{"compound": "trigonal GePb2Te3", "space_group": "P-3m1, no. 164", "method": "optB88-vdW", "remark": "without LO-TO splitting", "ω_max(Γ) [cm-1]": 132}
{"compound": "rhombohedral BiTlLi2Br6", "space_group": "R-3, no. 148", "method": "hybrid DFT (HSE06)", "remark": "without LO-TO splitting", "ω_max(Γ) [cm-1]": 234}
{"compound": "Ti2GeO", "space_group": "R-3m", "method": "DFT (PBEsol)", "remark": "without LO-TO splitting", "ω_max(Γ) [cm-1]": 494}
{"compound": "tetragonal BiGa2Rh4V4Sb", "space_group": "I-4, no. 82", "system": "lattice parameters set to Nb4Rh4Ga2BiSb values", "method": "DFT (r2SCAN)", "remark": "without LO-TO splitting", "ω_max(Γ) [cm-1]": 240}
{"compound": "InAl3P4", "space_group": "P3m1", "method": "hybrid DFT (HSE06)", "remark": "without LO-TO splitting", "ω_max(Γ) [cm-1]": 466}
{"compound": "orthorhombic Ti2ZrHfN4", "space_group": "Pmm2, no. 25", "method": "SevenNet-l3i5 (machine-learned potential)", "remark": "without LO-TO splitting", "ω_max(Γ) [cm-1]": 745}
{"compound": "NaPbIrH6", "space_group": "P3m1", "method": "DFT (LDA)", "remark": "without LO-TO splitting", "ω_max(Γ) [cm-1]": 2029}
{"compound": "trigonal In2O3", "space_group": "P31c, no. 159", "method": "DFT (r2SCAN)", "remark": "without LO-TO splitting", "ω_max(Γ) [cm-1]": 653, "measured": "In2O3 (cubic bixbyite, Ia-3): highest zone-centre phonon = 628 cm⁻¹ (powder, 300 K, Raman scattering)"}
{"compound": "tetragonal GaZn2Ti3", "space_group": "P4/mmm, no. 123", "method": "HISS", "remark": "without LO-TO splitting", "ω_max(Γ) [cm-1]": 257}
{"compound": "TiCu3Al4", "space_group": "P4/mmm", "method": "DFT (PBEsol)", "remark": "without LO-TO splitting", "ω_max(Γ) [cm-1]": 347}
{"compound": "rhombohedral YKS2", "space_group": "R-3m, no. 166", "system": "biaxial ε∥ = +2%, (11-20) plane", "method": "DFT (PBEsol)", "remark": "without LO-TO splitting", "ω_max(Γ) [cm-1]": 264}
{"compound": "tetragonal SnCdLi2S4", "space_group": "I-42m, no. 121", "method": "PBEsol+D3(BJ)", "remark": "without LO-TO splitting", "ω_max(Γ) [cm-1]": 448}
{"compound": "trigonal Sn2TiHfC4", "space_group": "P3m1, no. 156", "system": "biaxial ε∥ = -2%, (11-20) plane", "method": "DFT (PBEsol)", "remark": "without LO-TO splitting", "ω_max(Γ) [cm-1]": 748}
{"compound": "orthorhombic RhCr", "space_group": "Pmma, no. 51", "method": "HSE03", "remark": "without LO-TO splitting", "ω_max(Γ) [cm-1]": 265}
{"compound": "hexagonal V3N", "space_group": "P6322, no. 182", "system": "lattice parameters set to W3N values", "method": "hybrid DFT (HSE06)", "remark": "without LO-TO splitting", "ω_max(Γ) [cm-1]": 576}
{"compound": "tetragonal Al4Rh3Ru", "space_group": "P4/mmm, no. 123", "system": "lattice parameters set to RuCo3Al4 values", "method": "MACE-MPA-0 (machine-learned potential)", "remark": "without LO-TO splitting", "ω_max(Γ) [cm-1]": 469}
{"compound": "orthorhombic MoZrSi4C6", "space_group": "Pmm2, no. 25", "method": "DFT (r2SCAN)", "remark": "without LO-TO splitting", "ω_max(Γ) [cm-1]": 862}
{"compound": "orthorhombic CoLi3O4", "space_group": "Cmmm, no. 65", "system": "lattice parameters set to Li3IrO4 values", "method": "DFT (PBEsol)", "remark": "without LO-TO splitting", "ω_max(Γ) [cm-1]": 651}
{"compound": "SrAg2S2", "space_group": "P-3m1", "method": "HISS+SOC", "remark": "without LO-TO splitting", "ω_max(Γ) [cm-1]": 260}
{"compound": "hexagonal Cu2Hf", "space_group": "P6/mmm, no. 191", "system": "biaxial ε∥ = +1.5%, (0001) plane", "method": "HSEsol", "remark": "without LO-TO splitting", "ω_max(Γ) [cm-1]": 218}
{"compound": "orthorhombic Al3TaTi2", "space_group": "Cmmm, no. 65", "method": "PET-OMAD-S (machine-learned potential)", "remark": "without LO-TO splitting", "ω_max(Γ) [cm-1]": 312}
{"compound": "Cd5S4Se", "space_group": "R3m", "method": "DFT (PBEsol)", "remark": "without LO-TO splitting", "ω_max(Γ) [cm-1]": 293}
{"compound": "SrCaSc2Sb2O2", "space_group": "Pmm2", "method": "MACE-MPA-0 (machine-learned potential)", "remark": "without LO-TO splitting", "ω_max(Γ) [cm-1]": 440}
{"compound": "tetragonal AgH4WNS4", "space_group": "I-4, no. 82", "method": "r2SCAN+D3(BJ)", "remark": "without LO-TO splitting", "ω_max(Γ) [cm-1]": 3376}
{"compound": "Nb4Co3Ir", "space_group": "I4/mmm", "system": "-3% uniaxial strain along [110]", "method": "DFT (PBEsol)", "remark": "without LO-TO splitting", "ω_max(Γ) [cm-1]": 281}
{"compound": "HfZrCS", "space_group": "P63mc", "method": "PET-MAD-S 1.6 (machine-learned potential)", "remark": "without LO-TO splitting", "ω_max(Γ) [cm-1]": 575}
{"compound": "trigonal Ga2In2As3Sb", "space_group": "P3m1, no. 156", "method": "DFT (LDA)", "remark": "without LO-TO splitting", "ω_max(Γ) [cm-1]": 253}
{"compound": "cubic NiCo3", "space_group": "Pm-3m, no. 221", "system": "4.5 GPa", "method": "DFT (PBEsol)", "remark": "without LO-TO splitting", "ω_max(Γ) [cm-1]": 272}
{"compound": "tetragonal Cu4As", "space_group": "I4/m, no. 87", "system": "-2.4% [110] uniaxial strain", "method": "PET-OMAD-S (machine-learned potential)", "remark": "without LO-TO splitting", "ω_max(Γ) [cm-1]": 202}
{"compound": "CaPdAuAg", "space_group": "I-4m2", "method": "PET-MAD-S 1.6 (machine-learned potential)", "remark": "without LO-TO splitting", "ω_max(Γ) [cm-1]": 219}
{"compound": "rhombohedral ScK3Cl6", "space_group": "R-3, no. 148", "method": "DFT (r2SCAN)", "remark": "without LO-TO splitting", "ω_max(Γ) [cm-1]": 287}
{"compound": "monoclinic Bi2RbTlS4", "space_group": "C2, no. 5", "system": "lattice parameters set to CsRbBi2S4 values", "method": "DFT (r2SCAN)", "remark": "without LO-TO splitting", "ω_max(Γ) [cm-1]": 302}